PET-MAD-S 1.6+D3(BJ) (machine-learned potential) run on Cu2ZnSnSe4 in I-42m, +0.8% uniaxial strain along [100] finished: volume per atom = 23 Å³ per atom; vs experiment: unstrained Cu2ZnSnSe4 (I-42m): volume = 22.93 Å³/atom (diffraction)
DFT-PBEsol run on CMn3Zn in Pm-3m, No. 221, nonmagnetic calculation finished: volume per atom = 10 Å³ per atom
PBEsol+D3(BJ) run on BrF2Na in R-3m, No. 166 finished: volume per atom = 17 Å³ per atom
DFT-PBEsol run on Li4NiPdAs4 in C2/m, +0.5% biaxial strain in the (001) plane finished: volume per atom = 17 Å³ per atom